Crystal & Space group & System & experiment & Theory & Remark & Result \\
\hline
SnSi5C6 & P3m1 & - & - & MACE-MPA-0 (machine-learned potential) & without LO-TO splitting & top zone-centre optical mode 838 1/cm \\
AuCuHgI$_4$ & #16 & - & - & DFT (PBEsol) & - & CBM effective mass 0.15 m_0 \\
Mg$_4$ZrSiO$_8$ & #12 & - & - & rigid-ion Morse (force field) & - & minimum optical phonon frequency ω$_{min}$ at the Γ point (imaginary modes negative) 67.75 1/cm \\
Sr$_2$MoCrO$_6$ & #123 & -1% biaxial strain in the (001) plane & - & DFT (PBE) & not the ground state & electronic DOS in a window of about ±0.2 eV centered on the Fermi energy 0.349 states/eV per atom; spin polarization P close to the Fermi level 41.84 %; maximum site-projected spin moment 2.225 μ_B \\
CdZnSeTe & #160 & +1.5% uniaxial strain along [1-100], other dimensions held & - & DFT (PBEsol) & - & computed bandgap 0.6 eV \\
YTaC2 & R-3m & - & - & DFT (PBEsol) & - & compression modulus 225 GPa \\
TaFe$_2$B$_4$ & #71 & - & - & DFT (PBEsol) & - & heat of formation -0.6 eV per atom \\
Cr$_3$Mn$_7$Al$_{16}$ & #160 & - & - & DFT (PBE) & - & net magnetization 0.2 μB per atom \\
NaAuRe$_2$O$_8$ & #82 & at 6 GPa & - & HSE06@PBE & - & computed direct band gap 2.384 eV \\
SiSn & P3m1 & +2% biaxial strain in the (11-20) plane, other dimensions held & - & DFT (PBEsol) & - & electronic DOS in a window of about ±0.2 eV centered on the Fermi energy 0.177 states/eV per atom; strain energy per atom 8.686 meV per atom; average of the two in-plane principal stresses (tension taken as positive) 2.506 GPa \\
PbSiP$_2$ & #156 & +1.6% biaxial strain in the (0001) plane & - & PBE+D3(BJ) & - & V/N 26 Å^3/atom \\
β-trisilicon tetranitride & - & started as P63 & Si3N4 (amorphous): band gap = 5.0 eV (approximate value) & SCAN & - & computed bandgap 4.9 eV \\
Be$_3$CaO$_4$ & #121 & - & - & PET-OMat-S (machine-learned potential) & - & elastic stiffness constant C$_{44}$ 51.23 GPa; Voigt-Reuss-Hill Poisson ratio ν$_{VRH}$ 0.366; longitudinal sound velocity v$_l$ (polycrystalline) 8.031 km/s; polycrystalline transverse sound velocity 3.688 km/s; Debye temperature from elastic constants 595.2 K \\
HfZrMo4N6 & R3 & +1.6% biaxial strain in the (0001) plane, other dimensions held & - & PET-OMat-S (machine-learned potential) & - & strain energy per atom 9.785 meV per atom; average of the two in-plane principal stresses (tension taken as positive) 8.790 GPa \\
Ga4P3Sb & Amm2 & - & - & DFT (PBEsol) & - & V/N 22 Å^3/atom \\
Cd$_2$SnGeO$_6$ & #146 & - & - & r2SCAN0 & - & computed direct band gap 3.757 eV \\
Ru$_3$NiSi$_4$ & #6 & - & - & DFT (PBEsol) & - & length of lattice vector a 5.630 angstrom; unit cell dimension b 2.953 angstrom; cell parameter along the c axis 6.237 angstrom; crystal density 7.595 g/cc; mean nearest-neighbor separation 2.382 angstrom; angle β between the conventional lattice vectors a and c 90.04 ° \\
w-boron monoarsenide & - & - & BAs (F-43m): refractive index = 3.02 (single crystal, at 778 nm, Brewster angle) & DFT (PBE) & - & minimum optical phonon frequency ω$_{min}$ at the Γ point (imaginary modes negative) 132.7 1/cm; mean high-frequency relative permittivity 9.684; directionally averaged long-wavelength refractive index 3.112; signed birefringence (n$_ε$ − n$_ω$) 0.102 \\
ScCdInO$_4$ & #160 & -3% biaxial strain in the (11-20) plane, other dimensions held & - & DFT (PBE) & doubtful & direction-averaged hole mass m$_h$ (harmonic mean) 1.614 m_0 \\
Ti2S3Se & P3m1 & - & - & GFN1-xTB (tight binding) & doubtful: it relaxed to a cell whose proportions differ from the given one's by over 8%; without LO-TO splitting & top zone-centre optical mode 344 1/cm \\
MoAl3 & I4/mmm & - & - & DFT (PBEsol) & without LO-TO splitting & top zone-centre optical mode 379 1/cm \\
Ga5AlSb6 & Cm & - & - & PET-OMat-S (machine-learned potential) & - & heat of formation -0.1 eV per atom \\
Pb2ZrHfSe6 & Cm & - & - & DFT (PBE) & - & CBM effective mass 0.67 m_0 \\
SnNbTe$_4$ & #187 & at 4 GPa & - & TPSS & - & electronic DOS in a window of about ±0.2 eV centered on the Fermi energy 0.885 states/eV per atom \\